Computed values

K2O6TiZr [#8] (-0.8% uniaxial strain along [100]) was studied in GW (G0W0@r2SCAN), where its calculated E_gap equals 4.4 eV. Within PET-MAD-S 1.6 (machine-learned potential), Ca3Y3As2PS3 [Cm] is found to have a cell volume per atom of 24 Å^3/atom. full-Heusler Co2FeSi was studied in HSEsol, where its cell volume per atom equals 11 Å^3/atom. Fe3OSi [#63] was studied in PBEsol, where its calculated E_gap equals 0.0 eV. Within r2SCAN, AlAs2In2P [#6] (on the lattice of In2GaPAs2) is found to have an average nearest-neighbor distance ⟨dNN⟩ of 2.504 Å and a mean distance between the aluminum site and the 4 closest atoms of 2.480 Å. As4Ba2Cr4N [#47] (spins ferromagnetic) was studied in r2SCAN, where its DOS within ~0.4 eV of EF equals 0.435 states/eV per atom, its spin polarization P close to the Fermi level equals 43.01 % and its maximum site-projected spin moment equals 3.658 μB. Br3CsCu [#194] was studied in MACE-MPA-0 (machine-learned potential), where its ΔEf equals -1.0 eV atom⁻¹. AlO6Pb2Ta [#123] was studied in PBEsol, where its absorption index k at 193 nm equals 2.107. Within HSE06, Au3GeMg4 [#166] is found to have a DOS within ~0.2 eV of EF of 0.230 states/eV per atom. As measured, C4H5N3O5 (P-1) has a volume of 9.84 Å³/atom (170 K, diffraction). C4H5N3O5 [P-1] was studied in rVV10, where its cell volume per atom equals 9 Å^3/atom. Ag2Nb [#71] was studied in r2SCAN, where its cell volume per atom equals 17 Å^3/atom. When SZn (phase not stated) is measured, the hole mass is 0.57 m_e (average weighted mass). Within LDA, 15R-SZn is found to have a hole eff. mass (directional harmonic avg.) of 0.397 m_e.